| Crystal | Symmetry | System | Method | Remark | Result | expt. |
|---|---|---|---|---|---|---|
| Lu2Y2C3 | I213 | - | r2SCAN meta-GGA | - | cell volume per atom 16.7 Å³ per atom | - |
| rock-salt lanthanum nitride | - | - | r2SCAN meta-GGA | - | cell volume per atom 18.7 Å³ per atom | volume 18.50 Å³/atom (diffraction) |
| Ti4SiC2O | P63/mmc | - | phonons alone in r²SCAN, at 300 K | - | electron λ_mfp (300 K, r2SCAN) 5.2 nm | - |
| MgSi2P2Cl2 | R-3m | temperature: 300 | HSE06+D3 | - | BTE-calculated κ_latt in the direction of easiest heat flow at 300 K (DFT-HSE06) 39.01 W/mK; isotropic average of κ_l at 300 K in the absence of isotopic disorder (HSE06 Boltzmann transport calculation) 27.30 W/mK; τ_4ph⁻¹/τ_tot⁻¹ for heat-carrying phonons at T = 300 K (HSE06, Boltzmann equation) 9.0 %; Λ at κ_cum/κ_L = 0.5 (HSE06 phonon BTE, 300 K) 92.5 nm; aa component of the lattice thermal conductivity tensor at 300 K (phonon Boltzmann equation, DFT-HSE06) 39.01 W/mK; κ_L along b at 300 K (BTE, HSE06) 39.01 W/mK | - |
| CdHg2SeS2 | Cmc21 | - | r²SCAN+rVV10 | - | calculated Kane energy E_P of the lowest direct interband transition 5.19 eV | - |
| Rh2Ba3F12 | Pn-3m | - | r²SCAN+rVV10 | - | enthalpy of formation -3.13 eV atom⁻¹ | - |
| VNb3N4 | P-6m2 | - | r2SCAN meta-GGA | - | calculated VBM–CBM gap 0.00 eV | - |
| YSc4O | Cmcm | - | anisotropic Eliashberg theory in r²SCAN | - | anisotropic Migdal–Eliashberg critical temperature T_c (r²SCAN, SOC-corrected where applicable) 0.9 K | - |
| (13-2)-oriented Ti9Sc8ZnN18 surface | C2/m | - | r2SCAN meta-GGA | - | E_vac − E_F 2.48 eV | - |
| LiYMg2Cd4Te8 | P-3m1 | - | r²SCAN+rVV10 | - | ρ_calc 5.09 g/cm3; cohesion energy 3.05 eV atom⁻¹ | - |
| Ag4La4Tl2Te9 | C2/m | temperature: 300 | HSE06 hybrid DFT | - | BTE-calculated κ_latt in the direction of easiest heat flow at 300 K (DFT-HSE06) 0.43 W/mK; isotropic average of κ_l at 300 K in the absence of isotopic disorder (HSE06 Boltzmann transport calculation) 0.30 W/mK; τ_4ph⁻¹/τ_tot⁻¹ for heat-carrying phonons at T = 300 K (HSE06, Boltzmann equation) 28.8 %; Λ at κ_cum/κ_L = 0.5 (HSE06 phonon BTE, 300 K) 1.5 nm; aa component of the lattice thermal conductivity tensor at 300 K (phonon Boltzmann equation, DFT-HSE06) 0.21 W/mK; κ_L along b at 300 K (BTE, HSE06) 0.43 W/mK | - |
| Be3CdSe4 | Pmn21 | carriers: holes | full matrix elements in PBEsol, on HSE06's bands | - | hole mobility calculated with full matrix elements 120 cm2/V·s | - |
| PtSnS | Pca21 | - | r²SCAN+rVV10 | - | total magnetic moment per atom 0.00 μB/atom | - |
| NbSiSb | P4/nmm | - | r2SCAN meta-GGA | - | ρ_calc 7.35 g/cm3; formation energy with respect to competing phases -28 meV/atom; cohesion energy 5.01 eV atom⁻¹; D(E_F) 0.16 per eV per atom | - |
| yttrium disulfide | P4/nmm | - | r2SCAN meta-GGA | - | minimum principal-axis plasma energy ħω_p,min 0.16 eV; intermediate principal plasma energy normalized to the largest 1; fraction of incident solar radiation absorbed by a flat surface 45 %; daylight transmittance at a film thickness of 10 nm 86 %; plasmonic figure of merit −ε′/ε″ at 633 nm 0.42; R(633 nm) 61 % | - |
| Nd7Mn9O28 | Pm | temperature: 300 | Boltzmann equation in r²SCAN | without scattering by spins | BTE-calculated mean phonon thermal conductivity κ_ph at 300 K using the r²SCAN functional 3.93 W/mK; worst-direction phonon thermal conductivity k_ph at 300 K (Boltzmann transport, r2SCAN) 3.53 W/mK; κ_ph anisotropy ratio (max/min, 300 K, r2SCAN-BTE) 1.26 | - |
| Sn4Cu3BaO12 | Im-3 | - | r²SCAN+U | - | total magnetic moment per atom 0.15 μB/atom | - |
| CoFe3As4 | Pm | - | r2SCAN meta-GGA | - | enthalpy of formation -0.11 eV atom⁻¹ | - |
| (0001)-oriented ScMgNaTeSe2 surface | R-3m | - | r2SCAN meta-GGA | - | E_surf 0.48 J m⁻² | - |
| RhMoSi2 | P21 | - | r2SCAN meta-GGA | - | enthalpy of formation -0.52 eV atom⁻¹ | - |
| WC-type molybdenum phosphide | - | - | r2SCAN meta-GGA | - | ρ(300 K) for 8 nm × 8 nm wire 17.2 μΩ-cm; Drude momentum relaxation time of electrons at 300 K in r2SCAN, with any spin-orbit coupling correction included 14.5 fs; ρ_ph(77 K) from Ziman's formula (r2SCAN, with any SOC correction) 0.96 μΩ-cm; Drude plasma energy at the r2SCAN level, with any correction for the spin-orbit interaction 5.51 eV; r2SCAN phonon-limited temperature coefficient of resistivity α at 300 K with any correction for spin-orbit coupling 0.411 % per K; resistivity anisotropy ρ_max/ρ_min (r2SCAN, with any spin-orbit correction) 1.38 | - |
| marcasite-type ruthenium diantimonide | Pnnm | - | r2SCAN meta-GGA | - | enthalpy of formation -0.29 eV atom⁻¹ | formation enthalpy -50.4 kJ/mol (give or take 0.016, by direct synthesis calorimetry) |
| 1T-silicon ditelluride | - | - | Eliashberg theory (on r²SCAN's linear response, with PBEsol's spin-orbit correction) | - | clean-limit coherence length (r2SCAN, with any SOC correction) 91 nm; λ × mean-squared phonon energy from r2SCAN (SOC correction included, if any) 220 meV²; ω_log 10.3 meV | - |
| (0001)-oriented Pd3MgCa2 surface | R-3m | - | r2SCAN meta-GGA | - | E_vac − E_F 2.89 eV | - |
| NaPd3HgPb4 | P6/mmm | (0001) surface | r2SCAN meta-GGA | - | E_vac − E_F 3.41 eV | - |
| TaSrS3 | Pnma | - | r2SCAN meta-GGA | - | enthalpy of formation -1.64 eV atom⁻¹ | - |
| CuTcSc2 | P4/mmm | - | r2SCAN meta-GGA | - | shear modulus 36 GPa; Young's modulus of elasticity 98 GPa | - |
| orthorhombic zinc metasilicate pyroxene | - | - | r²SCAN, of the electrons alone, at long wavelengths | - | birefringence 0.036; real part of the refractive index 1.748 | ZnSiO3 (amorphous): refractive index 1.65 (at 589 nm) |
| Co4MnVGe2 | I41/amd | - | r2SCAN meta-GGA | - | ρ_calc 8.65 g/cm3; formation energy with respect to competing phases 1 meV/atom; cohesion energy 4.60 eV atom⁻¹; D(E_F) 0.44 per eV per atom | - |
| SnAl2ZnAs4 | Pmn21 | - | r2SCAN meta-GGA | - | enthalpy of formation -0.43 eV atom⁻¹ | - |
| YScH | P63/mmc | - | r2SCAN meta-GGA | - | v_F (rms) 2.84 10⁵ m/s; unscreened plasma frequency along a 3.00 eV; ω_p,b 3.00 eV; intraband plasma frequency for c-axis polarisation 2.11 eV | - |
| Si3N4 | P-43m | - | r2SCAN meta-GGA | - | cell volume per atom 9.8 Å³ per atom | Si3N4 (P63/m): volume 10.42 Å³/atom (diffraction) |